{"formula": "Al4CuRu", "sg": "P4/mmm, #123", "case": "under biaxial strain of +1% in the (001) plane", "xc": "r2SCAN", "out-of-plane strain normal to (001) [%]": -0.466}
{"formula": "La4S5O", "sg": "Cm, #8", "case": "under biaxial strain of -2.4% in the (001) plane", "xc": "PBE", "volume per atom [Å³/atom]": 25.3}
{"formula": "ordered In0.8Ga0.2As0.4Sb0.6", "sg": "Cm, #8", "xc": "PET-OMat-S+D3(BJ) (machine-learned potential)", "G_Hill [GPa]": 22.44, "Hill-averaged Young's modulus [GPa]": 58.14, "Hill-averaged Poisson ratio": 0.295, "empirical Vickers hardness estimate [GPa]": 3.389, "longitudinal sound speed in the polycrystalline material [km s⁻¹]": 3.721, "v_t (polycrystal) [km s⁻¹]": 2.005}
{"formula": "fcc Ru", "xc": "r2SCAN", "volume per atom [Å³/atom]": 13.6, "expt.": "Ru (P63/mmc): volume = 13.57 Å³/atom (diffraction)"}